Volume: calculated and measured

KAg2SbS4 (I-42m). Calculations give 23.6 Å³/atom with LDA, 26.09 Å³/atom with PBE0 and 26.17 Å³/atom with HSE. In the lab it is 25.01 Å³/atom (diffraction).

C8H16N2O12Se2V2 (P-1). Calculations give 9.7 Å³/atom with r2SCAN+rVV10. Measurements give 10.04 Å³/atom (100 K, diffraction).

(C4H8O2S2)(C4H6O4) (P-1). Calculations give 8.79 Å³/atom with r2SCAN+rVV10, 9.037 Å³/atom with rVV10 and 8.364 Å³/atom with PBEsol+D3. In the lab it is 9.25 Å³/atom (120 K, diffraction).

H9Si3N (P-1). Calculations give 11.42 Å³/atom with r2SCAN+rVV10. Experiment gives 12.51 Å³/atom (diffraction).